Calculated properties

## tungsten dinitride (WN$_{2}$) (#187)
MS1 results
volume: 9.6 Å³/atom
measured: WN2 (R-3m): volume 13.18 Å³/atom (diffraction)

## rubidium yttrium ruthenium hydride (RbYRuH$_{6}$) (#216)
PBE0 results
volume: 11.5 Å³/atom

## PtLaSbO$_{6}$ (#149), -0.8% biaxial strain in the (0001) plane
DFT (r2SCAN) results
volume: 13.9 Å³/atom

## MgNi$_{2}$Ga intermetallic (#123)
SevenNet-l3i5 (machine-learned potential) results
volume: 13.1 Å³/atom

## β-moly disilicide
DFT (LDA) results
volume: 13.0 Å³/atom
measured: MoSi2 (I4/mmm): volume 13.42 Å³/atom (diffraction)

## MnCoAl intermetallic (#129)
DFT (PBEsol) results
volume: 11.2 Å³/atom

## tantalum niobium cobalt boride (TaNbCo$_{4}$B$_{4}$) (#65)
DFT (PBEsol) results
volume: 9.4 Å³/atom

## Y$_{2}$PBi (#129)
rMS-RPBEl results
volume: 30.8 Å³/atom

## WPt$_{5}$ intermetallic (#189), at 6 GPa
DFT (PBEsol) results
volume: 14.8 Å³/atom

## cesium bisulfide (CsHS) (#160)
DFT (r2SCAN) results
volume: 31.1 Å³/atom

## SrHgSn intermetallic (#186), -1% uniaxial strain along [0001]
PET-MAD-S 1.6 (machine-learned potential) results
volume: 29.1 Å³/atom

## zirconium trisulphide (ZrS$_{3}$) (#11), +1% uniaxial strain along [100]
HSE06+D3 results
volume: 21.2 Å³/atom

## HfMo2TiN2 (Pm)
DFT (r2SCAN) results
volume: 12.7 Å³/atom

## 2H-gold
DFT (LDA) results
volume: 16.9 Å³/atom
measured: volume 17.77 Å³/atom (diffraction)

## 1T-hafnium(IV) telluride, at 0.5 GPa
rev-vdW-DF2 results
volume: 30.4 Å³/atom

## Nb$_{3}$Ta$_{3}$As$_{3}$Sb$_{2}$P (#5)
PET-MAD-S 1.6 (machine-learned potential) results
volume: 18.5 Å³/atom